Calculated properties

MACE-MPA-0 (machine-learned potential) gives Cd1 Li1 O4 P1 [I-4, tetragonal] a V/N of 13.8 Å^3/atom. When Cd1 Li1 O4 P1 (Pna21) is measured, the volume is 11.54 Å³/atom (diffraction).
rev-vdW-DF2 predicts that NaCl-type zinc monosulfide (remark: doubtful; without LO-TO splitting) has a highest phonon wavenumber at q = 0 (without LO–TO splitting) of 93 cm^-1. As measured, ZnS (F-43m) has a highest zone-centre phonon of 278 cm⁻¹ (at 16 K, by Raman scattering).